Calculated properties

rhombohedral SnSb2Se2Te2 [R3m, rhombohedral], +3% [1-100] uniaxial strain, lateral dimensions fixed
functional: rev-vdW-DF2
E_strained − E_unstrained: 6.087 meV per atom
σ_uniaxial (tensile > 0): 2.143 GPa

hexagonal HfCd2 [P63/mmc, hexagonal], -1% equibiaxial strain in (0001)
functional: PBEsol
density of states within about 0.4 eV of the Fermi energy: 0.943 states/eV per atom
E_strained − E_unstrained: 2.662 meV per atom
mean in-plane stress σ∥ (positive = tensile): -2.050 GPa

Ti2NbVSi4 [Pmmm]
functional: PBE
frequency of the lowest Γ-point optical mode (negative values denote imaginary frequencies): 53.34 cm^-1

trigonal Co2PdSi6 [P-3m1, trigonal]
functional: PET-OMat-S (machine-learned potential)
remark: without LO-TO splitting
highest phonon wavenumber at q = 0 (without LO–TO splitting): 367 cm^-1

monoclinic ordered Rb0.5Li0.5BiO2 [C2, monoclinic]
functional: SevenNet-0+D3(BJ) (machine-learned potential)
ΔHf: -1.43 eV per atom

tetragonal Tl2Te5 [I4/m, tetragonal]
functional: PBEsol
bulk modulus K: 19 GPa

monoclinic GaAlO3 [C2/m], +1.6% uniaxial strain along [100]
functional: HSEsol
calculated bandgap energy: 5.12 eV
observed: GaAlO3 (alloy, R-3c): band gap 6.45 eV (film, XPS energy-loss onset)

ScGaN2 [P4/mmm]
functional: r²SCAN
C44: 172.6 GPa

cubic K2CrAgBr6 [Fm-3m, cubic]
functional: PET-OMat-S (machine-learned potential)
ΔHf: -1.19 eV per atom

In3GaP4 [P-4m2], +0.8% biaxial strain in the (001) plane
functional: MACE-MPA-0+D3(BJ) (machine-learned potential)
frequency of the lowest Γ-point optical mode (negative values denote imaginary frequencies): 63.04 cm^-1

monoclinic ordered Cd0.5Zn0.5WO4 [P2, monoclinic]
functional: LDA
electron effective mass m*: 1.79 m_0

SiGe [P3m1]
functional: PBEsol
mean atomic volume: 21.5 A^3/atom

In2Al2P3As [Pm], on the lattice of In2Al2P3Sb
functional: MACE-MPA-0 (machine-learned potential)
bulk modulus K: 61 GPa

HfS3 [P21/m], +1.5% biaxial strain in the (001) plane
functional: PBE+D3(BJ)
cell length a: 5.121 Å
cell parameter along the b axis: 3.626 Å
lattice constant c: 8.802 Å
ρ_calc: 5.625 g/cc
average nearest-neighbour interatomic distance: 2.335 Å
smallest first-neighbour distance of sulfur: 2.085 Å
observed: HfS3 (monoclinic ZrSe3-type, P21/m): a = 5.114, b = 3.608, c = 8.974 Å (powder XRD, on the paper's own axes); unstrained HfS3 (P21/m): density 5.7 g/cm³

orthorhombic HfTaWN3 [Imm2, orthorhombic]
functional: SevenNet-0 (machine-learned potential)
remark: doubtful: it relaxed to a cell whose proportions differ from the given one's by over 8%
frequency of the lowest Γ-point optical mode (negative values denote imaginary frequencies): -109.1 cm^-1

WC-type niobium nitride, -4.5% equibiaxial strain in (0001)
functional: r²SCAN
cell length a: 2.820 Å
lattice constant c: 2.928 Å
ρ_calc: 8.804 g/cc
average nearest-neighbour interatomic distance: 2.190 Å
smallest first-neighbour distance of nitrogen: 2.190 Å
longest N bond length in the first coordination shell: 2.190 Å
observed: unstrained NbN (WC type, P-6m2): a = 2.95 Å (Nb-rich limit of homogeneity range); unstrained NbN (phase not stated): density 8.4 g/cm³ (298 K)

monoclinic AuIn2Sn2 [C2/c, monoclinic], +2.4% [001] uniaxial strain
functional: PET-OMat-S (machine-learned potential)
E_strained − E_unstrained: 1.317 meV per atom
σ_uniaxial (tensile > 0): 0.677 GPa

Ca3GeSe4 [Pmmm]
functional: r²SCAN
ΔHf: -1.74 eV per atom

t-hafnium oxide, -1% [001] uniaxial strain
functional: PBEsol
mean strain normal to the load axis: 0.113 %

orthorhombic Au3Sb [Pmm2, orthorhombic]
functional: LDA
calculated bandgap energy: 0.00 eV

hexagonal manganese telluride [P63/mmc, hexagonal]
functional: LDA (VWN)
remark: doubtful
density of states within about 0.2 eV of the Fermi energy: 0.509 states/eV per atom

hexagonal AlBNSb [P-6m2, hexagonal]
functional: rev-vdW-DF2
ΔHf: 0.27 eV per atom

monoclinic AuCu5Sn6 [C2/m, monoclinic]
functional: SevenNet-l3i5 (machine-learned potential)
frequency of the lowest Γ-point optical mode (negative values denote imaginary frequencies): 22.54 cm^-1

orthorhombic BaPbTi2O6 [Pmm2, orthorhombic]
functional: LDA
calculated bandgap energy: 2.04 eV

monoclinic aluminum tantalate [C2/m, monoclinic], -0.75% [010] uniaxial strain
functional: r²SCAN
direction-averaged hole mass mh (harmonic mean): 2.640 m_0
E_strained − E_unstrained: 0.711 meV per atom
σ_uniaxial (tensile > 0): -2.363 GPa

trigonal HfTiNbN3 [P3m1, trigonal]
functional: LDA
mean atomic volume: 10.2 A^3/atom

rutile tin dioxide, [100]–[001] shear strain: +2.4%
functional: rigid-ion Morse (force field)
remark: without LO-TO splitting
highest phonon wavenumber at q = 0 (without LO–TO splitting): 858 cm^-1
observed: unstrained SnO2 (rutile, P42/mnm): highest zone-centre phonon 776 cm⁻¹ (single crystal, B2g, Raman)

monoclinic SbFeO2F2 [C2/c, monoclinic], under 8 GPa pressure
functional: r²SCAN
net magnetization: 0.00 μB/atom

tetragonal ordered W0.75Mo0.25O3 [I4mm, tetragonal]
functional: SCAN
remark: doubtful: it includes the strain energy of another functional's geometry
ΔHf: -2.21 eV per atom

tetragonal iron [I4/mmm, tetragonal], +2.4% biaxial (001) strain at constant perpendicular cell length
functional: PBE
average nearest-neighbour interatomic distance: 2.475 Å
smallest first-neighbour distance of iron: 2.475 Å
longest Fe bond length in the first coordination shell: 2.541 Å

InGa5N6 [P3m1], -1.5% biaxial strain in the (0001) plane
functional: HSE06@PBE
calculated bandgap energy: 1.89 eV

cubic ordered Mg0.5Zn0.5Al2O4 [F-43m, cubic], under 20 GPa pressure
functional: LDA
calculated Eg (direct): 5.129 eV